1. hexagonal SnTa2MoS6 (P6322): r2SCAN energy of formation -1.06 eV per atom
2. orthorhombic NaTeF5 (sodium pentafluorotellurate(IV)) (Pnma): r2SCAN calculated band gap 5.96 eV
3. B3O4F (Fdd2): r2SCAN energy of formation -2.58 eV per atom
4. orthorhombic LiB2C2 (Pnnm): r2SCAN volume 9.0 Å³ per atom
5. monoclinic FeF2 (iron(II) fluoride) (Cm): PBE volume 13.8 Å³ per atom [measured: FeF2 (P42/mnm): volume = 12.17 Å³/atom (diffraction)]
6. tetragonal Er3Au (P42/n): r2SCAN density 10.83 g/cm³, states at Fermi level 1.11 per eV per atom
7. rhombohedral Cs3P7 (R3c): r²SCAN+rVV10 net moment 0.00 μB per atom
8. tetragonal Ra2OsO5 (P4/mmm): r2SCAN volume 18.0 Å³ per atom
9. monoclinic Li4AlNbO6 (C2): r2SCAN energy of formation -2.71 eV per atom
10. Na4EuSi2S6 (C2/m): PBE largest atomic moment 6.80 μB, magnetisation 0.28 T, lead of parallel spins over the best other order 0.0 meV per magnetic atom
11. triclinic NaB2F7 (P1): r2SCAN shear modulus 5.1 GPa, Young's modulus 13 GPa
12. hexagonal Sm5MgBi3 (P63/mcm): the Hubbard-I limit (on PBEsol, with multiplets scaled to measurement) f ion's valence in the Hubbard-I limit 3, energy to bring an electron from the filled bands into the f shell, in the Hubbard-I limit 0.5 eV